Calculated properties

## B3 AlP, +0.75% shear strain between [110] and [001]
PET-OMat-S (machine-learned potential) results
energy relative to the unstrained cell: 0.269 meV/atom
shear stress: 0.503 GPa

## orthorhombic GaNbO₄ (gallium niobium oxide) (Cmmm)
MACE-MPA-0 (machine-learned potential) results
formation energy: -2.38 eV/atom

## cubic Li₃SbTe₄ (P-43m)
MACE-MPA-0+D3(BJ) (machine-learned potential) results
volume: 29.4 Å³/atom

## K2CaC2O6 (R-3m)
GGA-PBEsol results
lattice constant a: 5.376 Å
lattice constant c: 18.00 Å
density: 2.635 g/cm³
mean distance to the nearest neighbour: 1.665 Å
shortest distance from K to its first shell of neighbours: 2.817 Å
longest distance from K to its first shell of neighbours: 2.951 Å
observed: a = 5.38, c = 18.12 Å (diffraction), density = 2.61 g/cm³ (buetschliite)

## orthorhombic VO₂ (vanadium oxide) (Imma)
GGA-PBEsol results
largest spin moment on one atom: 1.035 μB

## orthorhombic Ca₂FeNiO₅ (calcium iron nickel oxide) (Ima2)
r2SCAN meta-GGA results
magnetic moment: 0.67 μB/atom

## HgZnS2 (P63mc)
DFT-LDA results
shear modulus (Hill average): 23.67 GPa
Young's modulus (Hill average): 64.07 GPa
elastic constant C11: 98.90 GPa
elastic constant C12: 56.67 GPa
elastic constant C13: 53.94 GPa

## Ce2Cl3Br3 (Pm)
PET-OMat-S (machine-learned potential) results
bulk modulus: 26 GPa

## tetragonal ScMn₂AlAs (scandium manganese aluminum arsenide) (I4mm), spins ferromagnetic
GGA-PBEsol results
lattice constant a: 3.762 Å
lattice constant c: 10.78 Å
density: 5.588 g/cm³
mean distance to the nearest neighbour: 2.492 Å

## monoclinic BaSrTi₂O₆ (barium strontium titanium oxide) (Pm)
rigid-ion Morse (force field) results
remark: doubtful
volume: 12.4 Å³/atom

## rhombohedral HfSiO₄ (R-3m), -1.5% biaxial strain in the (0001) plane
HSE06@PBE results
calculated smallest direct gap: 6.294 eV

## orthorhombic Fe-Co-Ni compound Fe₃Co₂Ni₇ (Amm2), -1% uniaxial strain along [001]
GGA-PBEsol results
density of states within about 0.4 eV of the Fermi level: 0.822 states/eV per atom
spin polarisation near the Fermi level: -49.91 %
largest spin moment on one atom: 2.745 μB
energy relative to the unstrained cell: 1.078 meV/atom
uniaxial stress, positive in tension: -2.956 GPa